Be3Hg2ZnTe6 (space group P3m1)
functional: revTPSS
remark: doubtful: it includes the strain energy of another functional's geometry
heat of formation: -0.19 eV per atom

Zn2Pb3Te5 (space group I-4m2)
functional: LDA
remark: doubtful: it includes the strain energy of another functional's geometry
heat of formation: -0.12 eV per atom

YLaRbKS4 (space group P2/m)
functional: HSE
heat of formation: -2.08 eV per atom

Zn2Ni2La4BC (space group I4/mmm)
functional: TM
heat of formation: -0.15 eV per atom

AlZn2Ni3 (space group Cmmm)
functional: SOGGA
heat of formation: -0.41 eV per atom

PbZnAs2 (space group I-42d)
functional: r²SCAN
heat of formation: -0.13 eV per atom

HgCd4Se2Te3 (space group Imm2)
functional: BEEF-vdW
heat of formation: -0.43 eV per atom

Rh2Ta (space group Cmmm)
functional: LDA
remark: doubtful: it includes the strain energy of another functional's geometry
heat of formation: -0.59 eV per atom

CdCa2AsSb (space group Cmc21)
functional: r²SCAN+rVV10
remark: doubtful: it includes the strain energy of another functional's geometry
heat of formation: -1.02 eV per atom

RbCuTe (space group P63/mmc)
functional: BEEF-vdW
heat of formation: -0.62 eV per atom

AuMn3N (space group Pm-3m)
functional: r²SCAN
remark: not the ground state
heat of formation: -0.52 eV per atom

TiZr2SiO8 (space group C222)
functional: TPSS
remark: doubtful: it includes the strain energy of another functional's geometry
heat of formation: -3.09 eV per atom

Ni2LaCaAs2 (space group P-3m1)
functional: HSE
remark: doubtful: it includes the strain energy of another functional's geometry
heat of formation: -1.07 eV per atom

Al3In2P2Sb3 (space group R3m)
functional: GGA-PBEsol
heat of formation: -0.15 eV per atom

Hg6S5Se (space group C2/m)
functional: r²SCAN
heat of formation: -0.08 eV per atom

Pt3Mo (space group P4/mmm)
functional: MS-PBEl
heat of formation: -0.30 eV per atom

Zr6CN5 (space group P-3m1)
functional: LDA
heat of formation: -1.99 eV per atom

NaHSe (space group Amm2)
functional: rev-vdW-DF2
heat of formation: -0.57 eV per atom
experiment: NaHSe (phase not stated): formation enthalpy -27.8 kcal/mol, or -0.402 eV/atom (298 K)

Pb4RuP4 (space group P1)
functional: BLYP
heat of formation: 0.04 eV per atom

VRb3Se4 (space group I-43m)
functional: r²SCAN+SOC
heat of formation: -1.22 eV per atom

Sr3AsIBr2 (space group P4/mmm)
functional: LAK
heat of formation: -2.05 eV per atom

ZnRh2Nb (space group I4/mmm)
functional: HSE
heat of formation: -0.72 eV per atom

Zn3Ca2STe4 (space group R3m)
functional: r²SCAN
heat of formation: -1.05 eV per atom

W3HfB4 (space group Pmm2)
functional: GAM
heat of formation: -0.78 eV per atom

Cu2AgFrTe2 (space group C2/m)
functional: r²SCAN+D3(BJ)-ATM
heat of formation: -0.30 eV per atom

Ga2Ti2La (space group I4/mmm)
functional: HSE
remark: doubtful: it includes the strain energy of another functional's geometry
heat of formation: -0.47 eV per atom

hexagonal GaP
functional: LDA
heat of formation: -0.40 eV per atom
experiment: GaP (F-43m): formation enthalpy -103.2 kJ/mol (298 K, tin solution calorimetry)

Nb3CN2 (space group Amm2)
functional: RPA@r²SCAN
heat of formation: -0.88 eV per atom

Al2Cu2SeS3 (space group C2)
functional: rev-vdW-DF2
remark: doubtful: it includes the strain energy of another functional's geometry
heat of formation: -0.86 eV per atom

PbCr5 (space group Cmmm)
functional: BEEF-vdW
remark: doubtful
heat of formation: 0.49 eV per atom

Rh4TiHf3Sb4 (space group P-43m)
functional: HSE
heat of formation: -1.17 eV per atom

Si3GeC6 (space group Cm)
functional: HSE
heat of formation: 0.74 eV per atom